{"formula": "Ti2NbAl", "sg": "Cmcm", "xc": "r2SCAN meta-GGA", "shear modulus [GPa]": 62, "Young's modulus [GPa]": 162}
{"formula": "Sc4BiS2 (scandium bismuth sulfide)", "sg": "Pnma, orthorhombic", "xc": "r2SCAN meta-GGA", "density [g/cm³]": 5.17, "energy above competing phases [meV/atom]": 49, "cohesive energy [eV/atom]": 4.92, "states at Fermi level [per eV per atom]": 0.51}
{"formula": "AgPo2Sc", "sg": "P3m1, trigonal", "case": "neutral missing silver atom (VAg), silver-rich environment", "xc": "r²SCAN+rVV10", "defect formation energy [eV]": -0.61}
{"formula": "(10-17)-oriented intermetallic PdAg6 surface", "sg": "R-3m, rhombohedral", "xc": "the study of adsorption in HSE06+D4 (starting from r²SCAN's structures)", "adsorption energy of H by HSE06+D4 [eV]": -0.27, "adsorption energy of CO by HSE06+D4 [eV]": -1.43, "adsorption energy of H less that of CO by HSE06+D4 [eV]": 1.15}
{"formula": "BaBiLuO6Sr", "sg": "P21, monoclinic", "xc": "r2SCAN meta-GGA", "shear modulus [GPa]": 71, "Young's modulus [GPa]": 180}
{"formula": "PtSbSi", "sg": "Pbca, orthorhombic", "observed": "volume 18.99 Å³/atom (diffraction)", "xc": "r2SCAN meta-GGA", "volume [Å³/atom]": 19.5}
{"formula": "HfTa63N64", "sg": "Fm-3m", "xc": "r2SCAN meta-GGA", "volume [Å³/atom]": 10.8}
{"formula": "BaCuSe2 (barium copper selenide)", "sg": "P4/nmm, tetragonal", "case": "(001) surface", "xc": "r2SCAN meta-GGA", "adsorption energy of O by r2SCAN [eV]": 1.682, "adsorption energy of OOH by r2SCAN [eV]": 4.48, "adsorption energy of O less that of OOH by r2SCAN [eV]": -2.80}